First-principles data

Experimentally, Fe2CoGa (Fm-3m) has a volume of 11.99 Å³/atom (diffraction). Fe2CoGa in F-43m was studied in DFT (PBE), where its volume equals 12 Å3/atom.
Experiment gives In4Te3 (Pnnm) a formation enthalpy of -235.5 kJ/mol (powder, 298.15 K, bomb calorimetry of the reaction with Te to InTe). Within rev-vdW-DF2, orthorhombic In4Te3 (tetraindium tritelluride) in Pnnm is found to have a heat of formation of -0.3 eV atom⁻¹.
orthorhombic HgCdSBr in Cmmm was studied in vdW-DF3-opt2, where its lattice constant a equals 9.505 Å, its cell parameter along the b axis equals 16.608 Å and its lattice constant c equals 5.490 Å.
orthorhombic KNb3O8 (potassium triniobate) in Cmcm was studied in DFT (r2SCAN), where its heat of formation equals -2.9 eV atom⁻¹.